DFT results

## Rb [Im-3m], at 4 GPa
DFT (r2SCAN) results
volume: 54.1 Å³/atom
measured: Rb (Im-3m) at ambient pressure: volume = 88.56 Å³/atom (90 K, diffraction)

## hexagonal SrZn5 [P6/mmm, No. 191]
optB88-vdW results
volume: 18.2 Å³/atom
measured: SrZn5 (Pnma): volume = 19.59 Å³/atom (diffraction)

## W [Im-3m]
DFT-PBEsol results
volume: 15.7 Å³/atom
measured: volume = 15.85 Å³/atom (diffraction)

## rutile-type IrO2, (001) plane strained biaxially by +2.4%
SevenNet-0 (machine-learned potential) results
volume: 11.2 Å³/atom
measured: unstrained IrO2 (P42/mnm): volume = 10.68 Å³/atom (diffraction)

## beta-cristobalite SiO2 [I-42d, No. 122]
MACE-MPA-0 (machine-learned potential) results
volume: 15.8 Å³/atom
measured: SiO2 (P3221): volume = 12.56 Å³/atom (diffraction)

## NbCoSn half-Heusler
DFT-PBEsol results
volume: 17.0 Å³/atom
measured: volume = 17.57 Å³/atom (diffraction)

## beta1-Cu3Al, (001) plane strained biaxially by +1.6%
AM05 results
volume: 12.0 Å³/atom

## trigonal SrMg2Sb2 [P-3m1, No. 164]
PET-OMat-S (machine-learned potential) results
volume: 30.8 Å³/atom
measured: volume = 29.96 Å³/atom (diffraction)

## half-Heusler LiZnAs [F-43m, No. 216]
r²SCAN+rVV10 results
volume: 17.0 Å³/atom

## tetragonal GaBAs2 [P-4m2, No. 115]
DFT (r2SCAN) results
volume: 18.0 Å³/atom

## tetragonal Ta2TiC3 [I4/mmm, No. 139]
DFT-PBEsol results
volume: 10.6 Å³/atom

## rock-salt TiC [Fm-3m], +1.6% biaxial strain in the (001) plane
GFN1-xTB (tight binding) results
volume: 10.0 Å³/atom
measured: unstrained TiC (Fm-3m): volume = 10.13 Å³/atom (diffraction)

## B2 CuZn, (111) plane strained biaxially by +1%
DFT-PBE results
volume: 13.3 Å³/atom
measured: unstrained CuZn (Pm-3m): volume = 12.77 Å³/atom (diffraction)

## sphalerite-type CdSe, 4.5 GPa
PET-OMat-S (machine-learned potential) results
volume: 27.5 Å³/atom
measured: CdSe (P63mc) at ambient pressure: volume = 28.05 Å³/atom (diffraction)

## hexagonal NbC [P-6m2, No. 187]
DFT (r2SCAN) results
volume: 11.6 Å³/atom
measured: NbC (Fm-3m): volume = 11.16 Å³/atom (diffraction)

## magnesite (MgCO3) [R-3c]
DFT-PBE results
volume: 9.7 Å³/atom
measured: volume = 9.32 Å³/atom (diffraction)